Calculated properties

1. ordered AlP₀.₅As₀.₅ (space group Ima2, no. 46): PBEsol volume 21.7 Å³/atom
2. ferroelectric sodium nitrite: PBEsol+D3 volume 12.9 Å³/atom; vs expt.: volume = 13.00 Å³/atom (30 K, diffraction)
3. SrHfO₃ (strontium hafnate) (space group P4mm, no. 99): PBE (remark: doubtful) volume 14.1 Å³/atom
4. RuPdZnPb (space group P4mm), +1.6% biaxial strain in the (001) plane: PET-MAD-S 1.6 (machine-learned potential) volume 16.6 Å³/atom
5. YLuRu6C4 (space group P6/mmm), +2.25% biaxial strain in the (0001) plane: PBEsol volume 12.5 Å³/atom
6. ZnCdSSe (space group P3m1, no. 156), +3.6% uniaxial strain along [0001]: PET-OMAD-S (machine-learned potential) volume 23.8 Å³/atom
7. Zn2HfSnO6 (space group R3), -2% biaxial strain in the (0001) plane: PBE volume 11.6 Å³/atom
8. SnSi₂CGe₂ (space group Imm2, no. 44), +3.6% biaxial strain in the (100) plane: PBE volume 20.8 Å³/atom
9. μ-Ni₆Nb₇, +1% biaxial strain in the (0001) plane: PBE volume 14.7 Å³/atom
10. Mn₁₇Pr₂C₂ (space group C2/m, no. 12): PBE volume 12.8 Å³/atom
11. NbNaS₂ (space group P6₃/mmc, no. 194): PBE volume 18.0 Å³/atom; vs expt.: volume = 17.81 Å³/atom (diffraction)
12. In₄NAs₃ (space group R3m, no. 160), +1.2% biaxial strain in the (10-10) plane: LDA volume 24.3 Å³/atom
13. ordered Ge₀.₂₅Si₀.₇₅O₂ (space group C2, no. 5), +1.6% biaxial strain in the (001) plane: PET-OMat-S (machine-learned potential) volume 15.8 Å³/atom
14. TiSiO₄ (titanium orthosilicate) (space group Pnc2, no. 30), -2% biaxial strain in the (001) plane: SevenNet-l3i5 (machine-learned potential) volume 8.9 Å³/atom
15. NiKNaF₄ (space group I4mm, no. 107), -2.4% biaxial strain in the (001) plane: MACE-MPA-0 (machine-learned potential) volume 14.4 Å³/atom
16. Co (space group Fm-3m): PBEsol volume 10.5 Å³/atom; vs expt.: volume = 11.13 Å³/atom (291 K, diffraction)
17. In2AsSb (space group P3m1): PET-MAD-S 1.6 (machine-learned potential) volume 31.6 Å³/atom
18. Ge4SSeTe2 (space group Pm): LDA volume 23.7 Å³/atom
19. FeMg₃Si₂O₈ (space group Pmc2₁, no. 26), +1% biaxial strain in the (001) plane: MACE-MPA-0 (machine-learned potential) volume 11.1 Å³/atom
20. ordered Sn₀.₂₅Si₀.₇₅O₂ (space group Cmmm, no. 65), Cmm2 order: rigid-ion Morse (force field) volume 9.2 Å³/atom
21. gray arsenic: PET-OMat-S (machine-learned potential) volume 22.6 Å³/atom; vs expt.: volume = 21.33 Å³/atom (78 K, diffraction)
22. Sn₅Cr₆La (space group R3̄m, no. 166): PBE volume 18.2 Å³/atom
23. ordered Hf₀.₅Zr₀.₅O₂ (space group Pmmn, no. 59): PBE volume 11.5 Å³/atom
24. NiIrGeSi (space group Pm, no. 6): MACE-MPA-0 (machine-learned potential) volume 14.0 Å³/atom
25. GeSnO4 (space group Cmmm): PET-MAD-S 1.6 (machine-learned potential) volume 10.7 Å³/atom
26. CoPbBO₄ (space group Pnma, no. 62): PBE+U volume 11.6 Å³/atom
27. In2Se (space group I4/mmm): PBEsol volume 30.5 Å³/atom
28. ZnCd₂Te₃ (space group Cmc2₁, no. 36): SevenNet-0 (machine-learned potential) volume 34.0 Å³/atom
29. CSi₁₁ (space group R3, no. 146): PET-OMat-S (machine-learned potential) volume 18.3 Å³/atom
30. CsCl-type ErMg: PBEsol volume 27.4 Å³/atom; vs expt.: volume = 26.49 Å³/atom (diffraction)
31. Pb2AlTaO6 (space group P4/mmm), -0.5% biaxial strain in the (001) plane: PBE volume 12.5 Å³/atom
32. TaSbO₅ (space group I4mm, no. 107), at 20 GPa: LDA volume 15.3 Å³/atom